{"formula": "ordered BiSeI0.5Br0.5", "sg": "Pmn21", "xc": "GGA-PBEsol", "ΔHf [eV/atom]": -0.6}
{"formula": "Si6GeC3Sn2", "sg": "Cm", "xc": "rSCAN", "remark": "doubtful: it includes the strain energy of another functional's geometry", "ΔHf [eV/atom]": 0.4}
{"formula": "ordered Zr0.5Hf0.5Ge0.5Si0.5O4", "sg": "Pmmm", "xc": "r²SCAN", "ΔHf [eV/atom]": -2.8}
{"formula": "rhombohedral BiAlO3", "sg": "R3c", "xc": "PBE+D3(BJ)", "remark": "doubtful: it includes the strain energy of another functional's geometry", "ΔHf [eV/atom]": -2.2}
{"formula": "AgBiPI", "sg": "R3m", "xc": "MACE-MPA-0 (machine-learned potential)", "ΔHf [eV/atom]": 0.0}
{"formula": "ordered HgSe0.5Te0.5", "sg": "Pmc21", "xc": "PET-MAD-S 1.6 (machine-learned potential)", "ΔHf [eV/atom]": -0.2}
{"formula": "Al3AsSb2", "sg": "P3m1", "xc": "MACE-MPA-0 (machine-learned potential)", "ΔHf [eV/atom]": -0.2}
{"formula": "Sc2AsPO8", "sg": "I-4m2", "xc": "MACE-MPA-0 (machine-learned potential)", "ΔHf [eV/atom]": -2.7}
{"formula": "In3Al3As5Sb", "sg": "Cm", "xc": "LDA", "remark": "doubtful: it includes the strain energy of another functional's geometry", "ΔHf [eV/atom]": -0.3}
{"formula": "ordered Hf0.5Ti0.5N", "sg": "P-6m2", "xc": "MACE-MPA-0 (machine-learned potential)", "ΔHf [eV/atom]": -1.7}
{"formula": "Zr6GaTe2", "sg": "P-62m", "xc": "SCAN", "remark": "doubtful: it includes the strain energy of another functional's geometry", "ΔHf [eV/atom]": -0.7}
{"formula": "YInSc4Al4N10", "sg": "P-1", "xc": "GGA-PBE", "ΔHf [eV/atom]": -1.3}
{"formula": "trigonal LiNbO3", "xc": "r²SCAN", "remark": "doubtful: it includes the strain energy of another functional's geometry", "ΔHf [eV/atom]": -2.8, "experiment": "formation enthalpy -1365.2 kJ/mol (hexagonal, 298 K)"}
{"formula": "NbMnN", "sg": "I41md", "xc": "PET-OMat-S (machine-learned potential)", "remark": "doubtful: it relaxed to a cell whose proportions differ from the given one's by over 8%", "ΔHf [eV/atom]": -0.4}
{"formula": "VSnS3Se", "sg": "P21/m", "case": "freestanding sheet, 1 ML", "xc": "PBE+D3(BJ)", "ΔHf [eV/atom]": -0.5}
{"formula": "Ru3Ga4", "sg": "C2/m", "xc": "GGA-PBE", "remark": "doubtful: it includes the strain energy of another functional's geometry", "ΔHf [eV/atom]": 0.0}
{"formula": "CdSnSiGeO7", "sg": "P1", "xc": "PBE+D3(BJ)", "remark": "doubtful: it includes the strain energy of another functional's geometry", "ΔHf [eV/atom]": -1.9}
{"formula": "ZrTiO4", "sg": "I-4m2", "xc": "GGA-PBEsol", "remark": "doubtful: it includes the strain energy of another functional's geometry", "ΔHf [eV/atom]": -3.3, "experiment": "ZrTiO4 (alloy, Pbcn): formation enthalpy -2024 kJ/mol, or -3.497 eV/atom (298 K, oxide-melt solution calorimetry)"}
{"formula": "In3AlGa2S2Se4", "sg": "Cm", "xc": "PBEsol+D3(BJ)", "remark": "doubtful: it includes the strain energy of another functional's geometry", "ΔHf [eV/atom]": -0.5}
{"formula": "ordered AlS0.5Se0.5", "sg": "P-6m2", "xc": "r²SCAN+D4", "ΔHf [eV/atom]": -0.9}
{"formula": "Mg2AgCuAs2", "sg": "P-4m2", "xc": "GGA-PBE", "ΔHf [eV/atom]": -0.3}
{"formula": "Ge3Sn4Si", "sg": "Cm", "xc": "GGA-PBEsol", "ΔHf [eV/atom]": 0.1}
{"formula": "ordered In0.2Al0.3Ga0.5N", "sg": "Pm", "xc": "MACE-MPA-0+D3(BJ) (machine-learned potential)", "ΔHf [eV/atom]": -0.4}
{"formula": "TlBi", "sg": "F-43m", "xc": "GGA-PBE", "ΔHf [eV/atom]": 0.2}